DFT results

Compound  Space group  System  Functional  Remark  Result  lab value
KRbSe  F$\bar{4}$3m, cubic  -  GGA-PBEsol  -  electron effective mass 0.31 m_e  -
Co$_{3}$Ni  Pmmm, orthorhombic  -  MACE-MPA-0 (machine-learned potential)  -  formation energy from the elements 0.01 eV atom⁻¹  -
ordered Ta$_{0.5}$Nb$_{0.5}$As$_{2}$  Cm, monoclinic  under uniaxial strain of +3% in the [001] direction, other dimensions fixed  GAM  -  total energy per atom referenced to zero strain 10.25 meV atom⁻¹; uniaxial stress σ (positive in tension) 6.341 GPa  -
InCoSc$_{2}$  P4/mmm, tetragonal  -0.5% equibiaxial strain in (100)  HISS  -  electronic density of states near the Fermi level (within about 0.2 eV) 0.329 states/eV per atom; near-E$_{F}$ spin polarization 5.84 %; largest local magnetic moment (spin contribution) 1.845 Bohr magnetons; total energy per atom referenced to zero strain 0.197 meV atom⁻¹; mean biaxial stress (tension positive) -0.499 GPa  -
SrCaBi4O8  Cm  +1.2% biaxial strain in the (100) plane  r²SCAN+D4  -  total energy per atom referenced to zero strain 1.455 meV atom⁻¹; mean biaxial stress (tension positive) 1.094 GPa  -
Ag2Sc2S3Se  C2  -  GGA-PBEsol  -  harmonic average of the effective mass of holes over crystal directions 1.139 m_e; G$_{VRH}$ 8.13 GPa; Hill Young's modulus E$_{H}$ 23.36 GPa; VRH Poisson's ratio 0.437; isotropic aggregate V$_{P}$ 4.167 km/s  -
NbIr  P4/mmm  +1.6% biaxial strain in the (110) plane  HSE  -  softest optical mode frequency at q = 0 (negative if unstable) 142.0 1/cm  -
rhombohedral aluminum carbide  -  under +3.6% shear between [0001] and [11$\bar{2}$0]  r²SCAN  without LO-TO splitting  maximum zone-center phonon frequency (no LO-TO splitting) 883 1/cm  Al4C3 (R-3m): highest zone-centre phonon 864 cm⁻¹ (the highest of six Raman-active modes, at room temperature, by Raman spectroscopy, on a powder)
ordered Mg$_{0.5}$Cd$_{0.5}$S$_{0.75}$Te$_{0.25}$  Cmmm, orthorhombic  -  HSE  -  softest optical mode frequency at q = 0 (negative if unstable) -28.13 1/cm  -
Ga$_{2}$CuPd$_{3}$  P4/mmm, tetragonal  -  HSE12s  -  calculated band gap 0.00 eV  -
Nb$_{2}$HfS$_{6}$  P$\bar{3}$1m, trigonal  -  LDA  -  calculated band gap 0.00 eV  -
B$_{5}$N$_{4}$P  I$\bar{4}$m2, tetragonal  -  SCAN  -  calculated band gap 0.80 eV  -